Simulation summary

rev-vdW-DF2 run on AlBN2 (Cm) finished: formation enthalpy = -1.07 eV atom⁻¹
r²SCAN run on Sr5Hg4Al (P4/mmm) finished: N(E) within ~0.2 eV of E_F = 0.591 states/eV per atom
GGA-PBEsol run on Mg10InPb (P-62m) finished: N(E) within ~0.4 eV of E_F = 0.429 states/eV per atom
SevenNet-l3i5 (machine-learned potential) run on Pb3GeO5 (I4/mcm) finished: lowest zone-center optical phonon frequency (negative if imaginary) = -147.6 cm⁻¹
CHGNet 0.3.0 (machine-learned potential) run on BTO (Pm), +1.5% biaxial strain in the (001) plane finished: strain energy = 2.924 meV/atom, average in-plane stress (tensile positive) = 1.229 GPa
r²SCAN run on cubic cesium germanium tribromide finished: incompressibility = 26 GPa
PBE+D3(BJ) run on 3R-niobium disulphide, +1.5% shear strain between [0001] and [11-20] finished: avg. NN distance r_NN = 2.463 Å, shortest center-to-vertex distance in the Nb coordination polyhedron = 2.461 Å, longest center-to-vertex distance in the Nb coordination polyhedron = 2.470 Å
LAK run on PtNi3Ge4 (Cmmm) finished: computed electronic band gap = 0.00 eV
MACE-MPA-0 (machine-learned potential) run on NbRu3O8 (Cmmm), -4.5% uniaxial strain along [100], other dimensions held finished: strain energy = 31.50 meV/atom, uniaxial stress σ (positive in tension) = -21.34 GPa
DFT-LDA run on cerium hexaboride (Pm-3m) finished: V/N = 9.5 Å³ per atom [measured: volume 10.14 Å³/atom (298 K, diffraction)]
r²SCAN run on AlIn3AsSb3 (R3m) finished: formation enthalpy = -0.28 eV atom⁻¹
GGA-PBEsol run on ferric titanate (Cmcm), +1.5% biaxial strain in the (100) plane finished: highest spin magnetic moment among all atomic sites = 3.828 μ_B, strain energy = 2.947 meV/atom, average in-plane stress (tensile positive) = 2.936 GPa
HSE03 run on PbHgSe2, 2D sheet, -0.75% biaxial strain in its plane (remark: doubtful) finished: E_vac − E_VBM = 6.17 eV
r2SCAN+D3(BJ) run on germanium(IV) sulfide (Ibam), -2.4% biaxial strain in the (001) plane finished: a-axis length = 5.796 Å, b-axis length = 8.702 Å, lattice parameter c = 5.860 Å, crystal density = 3.073 g/cm3, avg. NN distance r_NN = 2.226 Å, shortest center-to-vertex distance in the Ge coordination polyhedron = 2.226 Å [measured: unstrained GeS2 (orthorhombic, Fdd2): density 3.01 g/cm³ (298 K)]
PW91 run on hexagonal diplatinum silicide, +2.4% biaxial strain in the (0001) plane, other dimensions held finished: N(E) within ~0.2 eV of E_F = 0.196 states/eV per atom, strain energy = 19.20 meV/atom, average in-plane stress (tensile positive) = 8.090 GPa
GGA-PBEsol run on Ta5Nb (P2/m), -1.2% uniaxial strain along [001] finished: a-axis length = 2.845 Å, b-axis length = 4.664 Å, lattice parameter c = 7.950 Å, crystal density = 15.71 g/cm3, avg. NN distance r_NN = 2.804 Å, shortest center-to-vertex distance in the Ta coordination polyhedron = 2.801 Å
r²SCAN run on Ti3MoAl8 (Imm2), -2% uniaxial strain along [100] finished: N(E) within ~0.4 eV of E_F = 0.501 states/eV per atom
GGA-PBE run on In7AlN8 (P-42m) finished: V/N = 15.3 Å³ per atom
GGA-PBEsol run on CsKCl2 (R-3m), at 6 GPa (remark: doubtful) finished: lattice parameter c = 22.51 Å
GGA-PBEsol run on Sc2GaAlS5O (Cm) finished: V/N = 18.2 Å³ per atom
GGA-PBEsol run on RuPt (P4/mmm) (remark: without LO-TO splitting) finished: highest-frequency Γ mode without LO–TO splitting = 212 cm⁻¹
PW91 run on ZrTi7N8 (C2/m), +1% biaxial strain in the (001) plane finished: N(E) within ~0.4 eV of E_F = 0.409 states/eV per atom
HSE06@PBE run on Mo4SeTe7 (P3m1), -1% uniaxial strain along [1-100] finished: computed electronic band gap = 0.90 eV
MACE-MPA-0 (machine-learned potential) run on CrPbSTe (R3m) (remark: not the ground state; doubtful: it relaxed to a cell whose proportions differ from the given one's by over 8%) finished: V/N = 24.0 Å³ per atom
PET-MAD-S 1.6 (machine-learned potential) run on SnSi4C5 (R3m) finished: formation enthalpy = -0.01 eV atom⁻¹
PBEsol+D3(BJ) run on Al3NSb2 (P3m1), -1.2% biaxial strain in the (0001) plane finished: computed electronic band gap = 0.00 eV
r²SCAN run on PbBaZr2O6 (P4/mmm), -1% uniaxial strain along [100] finished: strain energy = 1.412 meV/atom, uniaxial stress σ (positive in tension) = -2.915 GPa
GGA-PBE run on In3Ga3As5Sb (Pm) (remark: without LO-TO splitting) finished: highest-frequency Γ mode without LO–TO splitting = 225 cm⁻¹
r²SCAN run on tetragonal CsO2 (I4/mmm), +2% biaxial strain in the (001) plane, other dimensions held (remark: doubtful) finished: shortest center-to-vertex distance in the O coordination polyhedron = 1.328 Å, longest center-to-vertex distance in the O coordination polyhedron = 1.328 Å
GGA-PBEsol run on MgH2O2, 2D sheet finished: mean in-plane stiffness (2D Young's modulus) = 66.15 N/m
GLLB-SC run on Zn3SSe2 (P3m1), +1% uniaxial strain along [1-100], other dimensions held finished: harmonic mean of the directional hole effective masses = 0.317 m0
r2SCAN+D3(BJ) run on strontium subnitride (R-3m), on the lattice of Ba2N finished: avg. NN distance r_NN = 2.672 Å, avg. NN distance at the Sr site (3 neighbors) = 2.672 Å